Simulation summary

rhombohedral BaTiO3 (space group R3m) / PBE (remark: doubtful) / static dielectric constant 31.5 [experiment: static permittivity 500 (trigonal perovskite, 173 to 203 K, approximate, below 100 MHz)]
hexagonal Tl$_{2}$VCS (space group P-6m2, hexagonal), spins alternating (0001) planes / LDA (remark: doubtful) / magnetic moment 0.00 μB/atom
tetragonal HfZr$_{4}$O$_{10}$ (space group I4/m, tetragonal), +0.5% biaxial strain in the (100) plane / PBE / energy relative to the unstrained cell 0.775 meV/atom / mean in-plane stress, positive in tension 2.303 GPa
NiAs-type PtSb (space group P6$_{3}$/mmc, hexagonal) / PBE / resistivity times mean free path, ρλ (in the basal plane) 10.16 10⁻¹⁶ Ω m² / resistivity times mean free path, ρλ (along c) 11.53 10⁻¹⁶ Ω m²
cubic PbTiO$_{3}$ (space group Pm-3m, cubic) / PBEsol / lattice constant a 3.920 Å / density 8.357 g/cm³ / mean distance to the nearest neighbour 2.122 Å [experiment: a = 3.964 Å (cubic perovskite, cubic phase); PbTiO3 (P4mm): density 7.9 g/cm³ (single crystal)]
InGaN2 (space group P3m1), +1.5% biaxial strain in the (10-10) plane, other dimensions held / PET-MAD-S 1.6 (machine-learned potential) (remark: without LO-TO splitting) / highest zone-center phonon 631 cm-1
trigonal IrPtO$_{4}$ (space group P-3m1, trigonal), +1.6% biaxial strain in the (0001) plane / PBE+D3(BJ) / volume 12.1 Å³/atom
tetragonal ScAlO$_{3}$ (space group I4/mcm, tetragonal) / MACE-MPA-0 (machine-learned potential) (remark: without LO-TO splitting) / highest zone-center phonon 888 cm-1
W3SnSe5Te3 (space group Pm), -4.5% uniaxial strain along [010], other dimensions held / PBE+D3(BJ) / mean distance to the nearest neighbour 2.591 Å / shortest distance from W to its first shell of neighbours 2.527 Å / longest distance from W to its first shell of neighbours 2.767 Å
rhombohedral PbB$_{2}$GeO$_{6}$ (space group R-3, rhombohedral), +1.5% biaxial strain in the (0001) plane / PBE / volume 11.7 Å³/atom
Hf4Sn2SiGeO16 (space group P-4m2), +1.6% uniaxial strain along [110], other dimensions held / PBE / calculated band gap 3.36 eV
trigonal Te, +1.6% uniaxial strain along [11-20] / r²SCAN+D3(BJ)-ATM (remark: without LO-TO splitting) / highest zone-center phonon 141 cm-1 [experiment: unstrained Te (crystalline tellurium, P3121): highest zone-centre phonon 142 cm⁻¹ (Raman scattering)]